In the lab, MgLiVO4 (Cmcm) shows a = 5.628, b = 8.612, c = 6.238 Å (293 K, diffraction, on the paper's own axes). HSE06 hybrid DFT predicts that MgLiVO4 (Cmcm) (at 2.5 GPa) has an a-axis length of 5.586 Å, a b of 8.510 Å, a c of 6.163 Å, a density of 3.314 g/cm³, an average nearest-neighbour interatomic distance of 1.775 Å and a shortest V–neighbor distance in the first coordination shell of 1.663 Å.
HSE06 hybrid DFT predicts that ScRhTe (F-43m) has an a-axis length of 6.253 Å, a density of 7.482 g/cm³, an average nearest-neighbour interatomic distance of 2.708 Å, a shortest Rh–neighbor distance in the first coordination shell of 2.708 Å and a longest center-to-vertex distance in the Rh coordination polyhedron of 2.708 Å.